Calculated properties

Experimentally, BaF2 (Fm-3m) has a smallest direct gap of 11.0 eV (far-UV reflectance). PBE0@PBE gives cubic BaF2 (Fm-3m) a calculated minimum direct band gap of 9.848 eV. GW (G₀W₀@PBEsol) predicts that cristobalite-type BAsO₄ ((001) in-plane biaxial strain of +0.5%) has a calculated minimum direct band gap of 8.146 eV.